Simulation summary

- Ag2ZnAlTe4 [Aem2]: GGA-PBEsol volume 29.4 Å³ per atom
- BaCa3O4 [Cmmm, no. 65], at 1.5 GPa: GGA-PBEsol volume 15.2 Å³ per atom
- YLu5Ru4Ni2 [I4/mmm, no. 139]: HSEsol volume 17.8 Å³ per atom
- Ti3Nb3Ge2Si [P-62m, no. 189]: rSCAN volume 16.3 Å³ per atom
- Cs2SiH6 [Fm-3m, no. 225]: r²SCAN volume 17.2 Å³ per atom
- TiGeSe [P4/nmm, no. 129], uniaxial [100] strain of +0.5%: BEEF-vdW volume 17.5 Å³ per atom
- scheelite-type YVO4, at 1.5 GPa: GGA-PBEsol volume 11.5 Å³ per atom [lab value: YVO4 (I41/amd) at ambient pressure: volume = 13.28 Å³/atom (diffraction)]
- GeS [Amm2, no. 38]: rev-vdW-DF2 volume 21.3 Å³ per atom [lab value: GeS (Pnma): volume = 20.54 Å³/atom (diffraction)]
- double perovskite Cs2NaScCl6 [Fm-3m]: PBEsol+U+D3(BJ) volume 26.8 Å³ per atom
- CdZnSe2 [Amm2]: r2SCAN+D3(BJ) volume 22.2 Å³ per atom
- Sn2GeSi5 [Amm2, no. 38]: GGA-PBEsol volume 23.6 Å³ per atom
- TaCoRu [P63/mmc, no. 194]: r²SCAN volume 13.6 Å³ per atom